Calculated properties

PET-OMAD-S (machine-learned potential) gives Pt4Nb3Ta (Fmm2) a modulus of rigidity (Hill average) of 102.8 GPa, an aggregate Young's modulus Y (VRH) of 268.8 GPa, an ω_max(Γ) of the simulation cell of 239.1 1/cm, an E_mix (ref. NbPt and TaPt, both Pmma) of -2.127 meV/atom, a νH of 0.307 and a longitudinal wave speed cL in a polycrystal of 4.779 km/s. PBEsol gives CsClF6 (R-3m) (uniaxial strain ∥ [11-20]: -2%) an energy relative to the unstrained structure of 0.265 meV/atom and a σ (uniaxial, tension positive) of -0.226 GPa. r2SCAN+D3(BJ) gives Bi2STeF2 (P3m1) a directional harmonic mean hole mass ⟨1/mh*⟩⁻¹ of 0.651 mₑ. PET-OMat-S+D3(BJ) (machine-learned potential) gives InAl2P2Sb (Imm2) a lowest optical phonon frequency at Γ (imaginary shown as negative) of 58.40 1/cm, a mean phonon thermal conductivity κph at a temperature of 300 K of 12.95 W m-1 K-1 and an orientation-averaged phonon thermal conductivity at 300 K for isotopically pure material of 13.00 W m-1 K-1. r2SCAN predicts that SnHf2 (P63/mmc) has an E_f of -0.3 eV/atom. As measured, unstrained NiGe (Pnma) has a volume of 13.40 Å³/atom (diffraction). OFR2 predicts that MnP-type nickel monogermanide (uniaxial strain ∥ [001]: +2%) has a mean atomic volume of 13 A^3/atom. rMS-RPBEl predicts that GaCo4Y (F-43m) has a mean atomic volume of 14 A^3/atom. In the lab, Fe3Sn (P63/mmc) shows a volume of 13.98 Å³/atom (diffraction). r2SCAN predicts that D019 Fe3Sn (P63/mmc) has a mean atomic volume of 14 A^3/atom. BEEF-vdW predicts that Heusler InPd2Sc (Fm-3m) (constrained to the TiPd2In lattice) (remark: without LO-TO splitting) has a top zone-centre optical mode of 221 1/cm. r2SCAN gives NbTaAs2P2 (P-1) a mean Ta–neighbor distance (11 nearest neighbors) of 2.801 Å. PBEsol gives PtPdGe (P4/nmm) (constrained to the PdNiGe lattice) a ρ0λ along c of 44.22 10⁻¹⁶ Ω m². r2SCAN+rVV10 predicts that TaNbO2Br4I2 (Cm) (-0.8% uniaxial strain along [001]) has an energy relative to the unstrained structure of 0.110 meV/atom and a σ (uniaxial, tension positive) of -0.152 GPa. PBEsol gives Cu4SiGeS4Te2 (Cm) a bulk modulus of 77 GPa. r2SCAN predicts that MoMgS4 (P2/c) has a mean atomic volume of 20 A^3/atom. PBEsol gives Zr2Cu2Si2AsP (P4mm) a lowest optical phonon frequency at Γ (imaginary shown as negative) of 106.2 1/cm, a phonon resistivity ρph perpendicular to c at T = 300 K of 13.60 μΩ cm, a phonon-limited resistivity along the c axis at 300 K of 36.08 μΩ cm, a λep of 0.163 and an electron mean free path (EMFP) at 300 K of 19.20 nm. r2SCAN predicts that Al6NbTi (Cmmm) has an intrinsic resistivity at 300 K of 15 μΩ cm. N12 predicts that Sc2Sr3O5S (P4/mmm) has an elastic stiffness coefficient c11 of 179.0 GPa, an elastic stiffness coefficient c12 of 100.1 GPa, an elastic stiffness coefficient c13 of 51.50 GPa, an elastic stiffness coefficient c33 of 132.7 GPa and an elastic stiffness coefficient c44 of -287.0 GPa. LDA predicts that Pb2KRbS3 (Cm) has a modulus of rigidity (Hill average) of 10.78 GPa, an aggregate Young's modulus Y (VRH) of 26.06 GPa, an ω_max(Γ) of the simulation cell of 274.9 1/cm, a νH of 0.208, a longitudinal wave speed cL in a polycrystal of 2.382 km/s and a polycrystalline transverse sound velocity of 1.445 km/s. PBEsol gives B5N2P2As (Imm2) a directional harmonic mean hole mass ⟨1/mh*⟩⁻¹ of 0.272 mₑ, a modulus of rigidity (Hill average) of 177.6 GPa, an aggregate Young's modulus Y (VRH) of 415.8 GPa, a νH of 0.171 and a calculated Vickers hardness (empirical relation) of 26.82 GPa. PET-OMAD-S (machine-learned potential) gives AlCu2Ni (P4/mmm) a modulus of rigidity (Hill average) of 65.15 GPa, an aggregate Young's modulus Y (VRH) of 171.3 GPa, an elastic stiffness coefficient c11 of 199.3 GPa, an elastic stiffness coefficient c12 of 143.0 GPa, an elastic stiffness coefficient c13 of 123.5 GPa and an elastic stiffness coefficient c33 of 207.0 GPa. PET-MAD-S 1.6 (machine-learned potential) gives AlBNP (Pmm2) (uniaxial strain ∥ [001]: -2.4%) (remark: doubtful: it relaxed to a cell whose proportions differ from the given one's by over 8%) a mean atomic volume of 11 A^3/atom. r2SCAN gives alpha-rhombohedral elemental boron ((0001) biaxial strain, ε = -1.2%) (remark: without LO-TO splitting) a top zone-centre optical mode of 1206 1/cm. r2SCAN gives Mg2Sc3AlO8 (R-3m) a mean atomic volume of 11 A^3/atom. HSE06 gives BiY2SbSe6 (Pm) (constrained to the Y2BiSbS6 lattice) a calculated smallest direct gap of 1.248 eV.